Ca2RhO4 in Cmce | MACE-MPA-0 (machine-learned potential) | E_form: -2.2 eV/atom
Cd2Si2Sb3I3 in Cm | DFT (PBEsol) (remark: doubtful: it includes the strain energy of another functional's geometry) | E_form: -0.1 eV/atom
SnSi2CGe2 in Imm2 | SCAN (remark: doubtful: it includes the strain energy of another functional's geometry) | E_form: 0.2 eV/atom
cubic SRO | DFT (PBEsol) (remark: doubtful) | E_form: -1.8 eV/atom
WTeReSe9 in P3m1 | DFT (PBE) (remark: doubtful: it includes the strain energy of another functional's geometry) | E_form: 0.2 eV/atom
KLaTi2O6 in I-42m | DFT (PBE) | E_form: -3.0 eV/atom
K5Sr2Bi3 in I4/mmm | DFT (PBEsol) | E_form: -0.5 eV/atom
Mg5Au in R32 | PW91 | E_form: -0.2 eV/atom
gamma-Si3N4 in Fd-3m | DFT (PBE) (remark: doubtful) | E_form: -0.9 eV/atom [lab value: formation enthalpy -776 kJ/mol (powder, oxide melt drop solution calorimetry)]
RuFeAl2 in P4/mmm | DFT (r2SCAN) (remark: doubtful: it includes the strain energy of another functional's geometry) | E_form: -0.4 eV/atom
GePb4C5 in R3m | WC (remark: doubtful: it includes the strain energy of another functional's geometry) | E_form: 1.2 eV/atom
Sb2AlP2As in Cm | DFT-LDA (remark: doubtful: it includes the strain energy of another functional's geometry) | E_form: 0.0 eV/atom
B3P2As in Cm | MACE-MPA-0 (machine-learned potential) | E_form: -0.3 eV/atom
HfTi2Nb2N5 in R3m | DFT (r2SCAN) | E_form: -1.6 eV/atom
Ag2Cu3AuSn2 in Pm | DFT (PBE) | E_form: 0.0 eV/atom
Ag2CuSn in P3m1 | DFT (PBEsol) | E_form: 0.2 eV/atom
Na2TaNbO6 in P4mm | DFT (PBEsol) | E_form: -2.6 eV/atom
BaSnNb2O6 in P4/mmm | vdW-DF-C09 | E_form: -2.7 eV/atom
Hf3ScTi4Si8 in Pm | PET-OMat-S (machine-learned potential) | E_form: -0.8 eV/atom
SbScSeTe2, sheet | DFT (r2SCAN) (remark: doubtful: it includes the strain energy of another functional's geometry) | E_form: -0.8 eV/atom
NaLiAl2S4 in C2221 | DFT (PBE) (remark: doubtful: it includes the strain energy of another functional's geometry) | E_form: -1.2 eV/atom
GaH2F in P4/mmm | WC (remark: doubtful: it includes the strain energy of another functional's geometry) | E_form: -0.7 eV/atom
CsLaZr2O6 in Amm2 | DFT (PBEsol) (remark: doubtful: it includes the strain energy of another functional's geometry) | E_form: -3.3 eV/atom
TiSn3S8 in R-3m | DFT (PBE) | E_form: -0.5 eV/atom
Sr3MgNb2O9 in P-3m1 | SevenNet-l3i5 (machine-learned potential) | E_form: -2.9 eV/atom
Sr3HfSn2O9 in P4/mmm | MACE-MPA-0 (machine-learned potential) | E_form: -2.7 eV/atom
21R-silicon carbide | DFT-LDA | E_form: -0.3 eV/atom [lab value: SiC (phase not stated): formation enthalpy -65.3 kJ/mol (298 K, marked uncertain)]
NbSiP in P4/nmm | DFT (PBEsol) | E_form: -0.8 eV/atom
Ru2PtNiGe4 in Pm | AM05 (remark: doubtful: it includes the strain energy of another functional's geometry) | E_form: -0.4 eV/atom
Pb2ScTaO6 (lead scandium tantalate) in P4/mmm | PW91 (remark: doubtful: it includes the strain energy of another functional's geometry) | E_form: -2.5 eV/atom
LaCeCu2Sn2 in P-3m1 | DFT (PBE) | E_form: -0.5 eV/atom
Pd4VSi in Pmmn | DFT (r2SCAN) (remark: not the ground state; doubtful: it includes the strain energy of another functional's geometry) | E_form: -0.3 eV/atom